First-principles data

β-NaFeO2-type lithium gallium sulfide
functional: PBE+D3
formation energy: -1.08 eV per atom

rock-salt yttrium monosulfide [#225]
functional: HSE06+D3
bulk modulus: 112 GPa
experiment: bulk modulus = 96.95 GPa

AlB2-type chromium diboride
functional: vdW-DF2
elastic constant C33: 373 GPa
elastic constant C44: 115 GPa
elastic constant C66: 218 GPa
experiment: C33 = 343.3 GPa (single crystal, 300 K, rectangular parallelepiped resonance), C44 = 143.1 GPa (single crystal, 300 K, rectangular parallelepiped resonance), C66 = 233.2 GPa (single crystal, 300 K, rectangular parallelepiped resonance)

tetragonal lanthanum oxytelluride [#139]
functional: PBEsol
volume: 21.6 Å³ per atom
experiment: volume = 22.26 Å³/atom (diffraction)

tetragonal La5Si3 [#140]
functional: PET-OMATPES (a learned potential that was trained on r2SCAN), at its own relaxed structure and not DFT's
formation energy: -0.68 eV per atom

hexagonal Zn2Mo3O8 [#186]
functional: LDA
volume: 10.6 Å³ per atom
experiment: volume = 10.94 Å³/atom (diffraction)

scheelite-type CaMoO4 [I41/a]
functional: r2SCAN
elastic constant C66: 45.7 GPa
experiment: C66 = 45.58 GPa (tetragonal, single crystal, 298 K)

alpha-nickel monosulfide
functional: r2SCAN
formation energy: -0.49 eV per atom
experiment: formation enthalpy = -92.8 kJ/mol (NiAs type, 298 K)

CaB4O7 [P21/c]
functional: MS2
formation energy: -2.67 eV per atom
experiment: formation enthalpy = -798.3 kcal/mol (298 K, crystalline)

monoclinic Pb2Nb2O3(SeO3)4 [#15]
functional: r2SCAN
cohesive energy: 4.68 eV per atom

CuCrO2 [R-3m]
functional: SCAN, Reuss's bound, as under hydrostatic pressure
bulk modulus: 164 GPa
experiment: bulk modulus = 156 GPa (delafossite, rhombohedral, powder, high-pressure XRD)

A15 Ti3Au
functional: PET-OMat (a learned potential that was trained on PBE), at its own relaxed structure and not DFT's
formation energy: -0.37 eV per atom

antifluorite lithium selenide
functional: rVV10
lattice constant a: 6.016 Å
experiment: a = 6 Å (fluorite, X-ray diffraction)

rutile stannic oxide
functional: PBE0
volume: 12.0 Å³ per atom
experiment: volume = 11.92 Å³/atom (diffraction)

wurtzite cadmium sulphide [#186]
functional: r2SCANh
calculated band gap: 2.22 eV
experiment: band gap = 2.42 eV

spinel zinc gallate
functional: revPBE+D3
lattice constant a: 8.399 Å
experiment: a = 8.37 Å (spinel)

periclase (magnesia)
functional: LDA
highest phonon at Γ with LO-TO splitting: 715 cm⁻¹
LO phonon at Γ: 715 cm⁻¹
experiment: zone-centre LO phonon = 718 cm⁻¹ (cubic, 298 K)

triclinic AgPd(IO3)3 [#2]
functional: HSE06
remark: it relaxed far from the starting structure
calculated band gap: 3.50 eV

NaCl-type strontia
functional: r2SCAN
electronic permittivity: 3.52
experiment: electronic permittivity = 3.31 (NaCl type)

alpha-potassium hydrogen difluoride
functional: r2SCANh
remark: without LO-TO splitting
highest zone-center phonon frequency: 1357 cm⁻¹
experiment: highest zone-centre phonon = 1450 cm⁻¹ (infrared absorption between 90 and 293 K)

B20 CoSi [P213]
functional: LDA
spin moment of Co: 0.00 μB

Na3Sn2ClF6 [R-3c]
functional: rev-vdW-DF2
volume: 17.3 Å³ per atom

alpha-cesium antimony chloride [#150]
functional: HSE06
formation energy: -1.50 eV per atom

Ca10Ge16B6O51 [Pba2]
functional: PBEsol
lattice constant a: 15.095 Å
lattice constant b: 26.340 Å
lattice constant c: 4.728 Å